Computed values

Task: estimate the DFT (PBEsol) result for tetragonal Ca2 O1 S1 [P4/mmm] (fixed Cd₂SO cell).
Answer: mean distance to the nearest neighbour 2.501 Å and mean distance from the Ca site to its 6 nearest neighbours 2.541 Å

Q: What does DFT (PBEsol) give for Zn3STe2 [P3m1]?
A: The formation energy is -0.48 eV per atom.

Q: What does DFT-LDA give for YAgZnP2 [P3m1] (remark: doubtful: the gap is so narrow that the bands may be inverted)?
A: The electron effective mass is 0.33 electron masses.

Q: What does DFT (PBEsol) give for orthorhombic As2 Na3 Sc1 [Cmmm] (at 2 gigapascals)?
A: The lattice constant a is 8.366 Å, the lattice constant b is 11.00 Å, the lattice constant c is 3.561 Å, the density is 2.673 g/cm³, the mean distance to the nearest neighbour is 2.710 Å and the shortest distance from Na to its first shell of neighbours is 2.755 Å.

Task: estimate the PET-OMat-S (machine-learned potential) result for rhombohedral Al1 Ga5 P3 Sb3 [R3] (remark: without LO-TO splitting).
Answer: highest zone-center phonon 403 cm⁻¹

Q: What does DFT (PBE) give for tetragonal Hf1 O6 Pb2 Sn1 [P4/mmm]?
A: The computed band gap is 2.34 eV.

Task: estimate the MACE-MPA-0 (machine-learned potential) result for monoclinic Al4 Ca1 Si4 Sr1 [P2/m] (under biaxial strain of -2% in the (001) plane).
Answer: energy relative to the unstrained cell 6.399 meV/atom and mean in-plane stress, positive in tension -2.425 GPa

Task: estimate the DFT (PBEsol) result for tetragonal C2 Ge3 Si5 [I4̄m2] (+3% biaxial (001) strain at constant perpendicular cell length).
Answer: computed band gap 0.00 eV

Task: estimate the DFT (PBE) result for cubic Ga1 In3 N4 [P4̄3m] (remark: doubtful).
Answer: Vickers hardness (empirical estimate) 8.715 GPa, longitudinal speed of sound in a polycrystal 5.643 km/s, transverse speed of sound in a polycrystal 2.971 km/s and elastic Debye temperature 401.7 K

Task: estimate the DFT-LDA result for orthorhombic Hf2 O6 Sn1 [Immm] (remark: doubtful: it includes the strain energy of another functional's geometry).
Answer: formation energy -3.20 eV per atom

Task: estimate the PBE+D3(BJ) result for cristobalite-type BPO4 [I-4] (+0.5% uniaxial strain along [100]) (remark: doubtful).
Answer: hole mass (harmonic mean over directions) 2.259 m_e

Task: estimate the DFT (PBEsol) result for tetragonal Hf1 O8 Zr3 [P4̄m2] (under biaxial strain of +1% in the (001) plane).
Answer: strain normal to the (001) plane -0.396 %

Q: What does DFT (PBEsol) give for GaAlB2N4 [Cm]?
A: The bulk modulus is 260 GPa.

Task: estimate the DFT (PBEsol) result for GdIrSi3 [I4mm].
Answer: magnetic moment 1.38 μB per atom

Task: estimate the r2SCAN meta-GGA result for monoclinic Al2 As6 Ga1 In5 Sb2 [Pm].
Answer: mean distance from the As site to its 4 nearest neighbours 2.595 Å

Q: What does PET-OMAD-S (machine-learned potential) give for trigonal As3 B1 Ga1 In1 [P3m1]?
A: The bulk modulus is 70 GPa.

Q: What does DFT (PBE) give for tetragonal Al3 Rh1 Ru5 Ti3 [P4mm] (under uniaxial strain of +4.5% in the [100] direction)?
A: The computed band gap is 0.00 eV.

Q: What does PET-OMAD-S (machine-learned potential) give for orthorhombic Mo2 Nb1 Ta1 W2 [Amm2] (uniaxially strained by +2% along [010], zero transverse strain)?
A: The energy relative to the unstrained cell is 6.509 meV/atom and the uniaxial stress, positive in tension is 6.422 GPa.

Q: What does SevenNet-0 (machine-learned potential) give for rhombohedral Ga1 In6 N7 [R3m]?
A: The shear modulus (Hill average) is 50.66 GPa, the Young's modulus (Hill average) is 132.9 GPa, the elastic constant C11 is 195.6 GPa, the elastic constant C12 is 82.64 GPa, the elastic constant C13 is 70.00 GPa and the elastic constant C33 is 222.8 GPa.

Task: estimate the SevenNet-0+D3(BJ) (machine-learned potential) result for rhombohedral Al1 Ga1 N2 [R3m] (under uniaxial strain of -1.5% in the [112̄0] direction).
Answer: energy relative to the unstrained cell 2.148 meV/atom and uniaxial stress, positive in tension -4.147 GPa

Task: estimate the PET-OMat-S (machine-learned potential) result for monoclinic Br1 Cd1 Ga1 Se2 [P2/m].
Answer: formation energy -0.45 eV per atom

Task: estimate the PET-OMat-S (machine-learned potential) result for trigonal Ni2 Ru1 Si6 [P3̄m1].
Answer: volume 14.0 Å³ per atom

Q: What does DFT (PBE) give for Sn2PbSiO8 [C2]?
A: The hole mass (harmonic mean over directions) is 2.430 m_e.

Task: estimate the DFT (PBEsol) result for InAlN2 [Cm].
Answer: shortest distance from In to another atom 2.086 Å

Q: What does DFT (PBE) give for Ge7Si3 [R3m]?
A: The hole mass (harmonic mean over directions) is 0.074 m_e.

Q: What does DFT (PBE) give for orthorhombic BiTaO₄ (bismuth orthotantalate) [Cmmm]?
A: The lattice constant a is 7.257 Å, the lattice constant b is 7.396 Å, the lattice constant c is 3.251 Å, the density is 8.639 g/cm³ and the mean distance to the nearest neighbour is 2.057 Å.
Experiment gives BiTaO4 (phase not stated) a density of 9.149 g/cm³ (from XRD lattice parameters).

Q: What does DFT (PBEsol) give for monoclinic Al5 Ga3 Sr2 [P2] (under uniaxial strain of -3.6% in the [001] direction)?
A: The computed band gap is 0.00 eV.

Task: estimate the WC result for tetragonal Be2 Cd1 Ge2 [P4/nmm].
Answer: density of states within about 0.2 eV of the Fermi level 0.206 states/eV per atom

Task: estimate the rev-vdW-DF2 result for monoclinic Bi1 Mn1 S3 [C2/m].
Answer: magnetic moment 0.00 μB per atom

Task: estimate the r2SCAN meta-GGA result for tetragonal AgInSe₂ (AISe) [I4/mcm].
Answer: volume 23.8 Å³ per atom
In the lab, AgInSe2 (I-42d) shows a volume of 27.27 Å³/atom (diffraction).

Q: What does DFT (PBEsol) give for cubic Cd3 Te4 Zn1 [P4̄3m]?
A: The lattice constant a is 6.385 Å, the density is 5.824 g/cm³ and the mean distance to the nearest neighbour is 2.708 Å.

Task: estimate the Stillinger-Weber (force field) result for monoclinic Cd3 Se4 Zn1 [Pm].
Answer: shear modulus (Hill average) 31.33 GPa, Young's modulus (Hill average) 79.46 GPa, Poisson's ratio (Hill average) 0.268, longitudinal speed of sound in a polycrystal 4.182 km/s, transverse speed of sound in a polycrystal 2.354 km/s and elastic Debye temperature 261.9 K